Computed values

[DFT (PBE)] copper(II) sulfide (P42/mmc, #131), at 10 gigapascals: lowest optical-branch frequency at the BZ center (negative for an imaginary mode) = 124.0 cm-1
[DFT (PBE)] WSeTe (P-6m2) (remark: doubtful: it includes the strain energy of another functional's geometry): ΔE relative to the P63mc configuration = 4.513 meV atom⁻¹
[DFT (PBEsol)] fluorite-type PtGa2 (Fm-3m): density = 10.64 g cm⁻³, average nearest-neighbor distance = 2.569 angstrom, lattice parameter along the a axis = 5.932 angstrom, average nearest-neighbor distance at the 4-coordinate Ga site = 2.569 angstrom [measured: a = 5.923 Å (cubic)]
[DFT (PBEsol)] gallium nitride (P63/mmc, #194) (remark: doubtful: it includes the strain energy of another functional's geometry): energy relative to wurtzite = 568.0 meV atom⁻¹
[DFT (PBEsol)] Cr3MoO8 (P2/m, #10): shortest center-to-vertex distance in the Mo coordination polyhedron = 1.899 angstrom, longest Mo–neighbour distance in the first coordination sphere = 1.998 angstrom
[DFT (PBEsol)] SbFeO3 (R3c, #161), [11-20]–[0001] shear strain: +1.5%: magnetic moment per atom = 0.00 μB/atom
[PET-OMat-S (machine-learned potential)] WZ aluminum arsenide: Voigt–Reuss–Hill shear modulus = 40.36 GPa, Young's modulus (Voigt–Reuss–Hill average) = 100.8 GPa, C11 = 126.2 GPa, C12 = 45.29 GPa, C13 = 30.14 GPa, C33 = 139.3 GPa [measured: AlAs (F-43m): shear modulus = 42.4 GPa, Young's modulus = 116 GPa]
[DFT (PBE)] Al4Au4ZrBa (P4mm, #99), at 6 gigapascals: atomic volume = 19.5 A^3/atom
[PET-OMAD-S (machine-learned potential)] TaGeSi (I4mm, #107), -0.75% isotropic strain within the (001) plane: atomic volume = 15.0 A^3/atom
[DFT-LDA] AgScC2 (P4/nmm, #129): average DOS within approximately ±0.2 eV of the Fermi level = 0.216 states/eV per atom
[PET-OMAD-S (machine-learned potential)] SnZrBa2O6 (Fm-3m, #225), +1.5% strain along the [111] axis, no transverse cell relaxation: ΔE vs. the undeformed cell = 2.586 meV atom⁻¹, uniaxial normal stress (compression negative) = 3.812 GPa
[DFT (PBE)] ordered Zr0.25Hf0.75Si (Pmm2, #25): ΔHf = -0.48 eV per atom
[DFT (PBE)] CSi7 (Cm, #8), -1.5% isotropic strain within the (001) plane: average DOS within approximately ±0.2 eV of the Fermi level = 0.053 states/eV per atom
[DFT (PBEsol)] tantalum pentoxide (Cmmm, #65), -1.6% isotropic strain within the (001) plane: atomic volume = 13.4 A^3/atom [measured: unstrained Ta2O5 (Pmmm): volume = 12.73 Å³/atom (diffraction)]
[DFT (PBEsol)] PbGeSi2O8 (C2): ΔHf = -1.99 eV per atom
[PBE+D3(BJ)] wurtzite mercury telluride: lowest optical-branch frequency at the BZ center (negative for an imaginary mode) = 14.95 cm-1
[rev-vdW-DF2] WTaSSe3 (P3m1, #156), -2.4% isotropic strain within the (11-20) plane: average DOS within approximately ±0.2 eV of the Fermi level = 0.425 states/eV per atom, ΔE vs. the undeformed cell = 8.847 meV atom⁻¹, mean in-plane stress σ∥ (positive = tensile) = -2.947 GPa
[DFT (PBE)] CoIr (P4mm): average DOS within approximately ±0.4 eV of the Fermi level = 1.289 states/eV per atom, electron spin polarization in an energy window around EF = -22.37 %, largest local spin magnetic moment μ_spin = 1.757 μ_B, total energy minus that of the P4/nmm configuration in which 17% of pairs are unlike = -1.226 meV atom⁻¹
[PBE+D3(BJ)-ATM] ordered Ba0.5Sr0.5HfO3 (P4/mmm, #123), -2% strain applied along the [010] axis: electron effective mass m* = 0.47 m_e
[DFT (PBEsol)] t-hafnium oxide, -0.8% strain applied along the [100] axis (remark: without LO-TO splitting): ω_max(Γ) = 668 cm-1 [measured: unstrained HfO2 (monoclinic, P21/c): highest zone-centre phonon = 774 cm⁻¹ (highest Raman-active mode, Raman spectroscopy)]
[DFT (PBEsol)] VSrN2 (P21/c, #14): atomic volume = 14.6 A^3/atom
[PET-MAD-S 1.6 (machine-learned potential)] ordered Ge0.5Si2.5N4 (Pm, #6), +3% strain applied along the [010] axis: lowest optical-branch frequency at the BZ center (negative for an imaginary mode) = 150.9 cm-1
[GFN1-xTB (tight binding)] β-silicon carbide: electron effective mass m* = 0.43 m_e [measured: electron mass = 0.31 m_e (zincblende)]
[DFT (PBEsol)] wurtzite-derived magnesium germanium nitride, +1.5% biaxial strain in (001), no Poisson relaxation: mean in-plane stress σ∥ (positive = tensile) = 5.471 GPa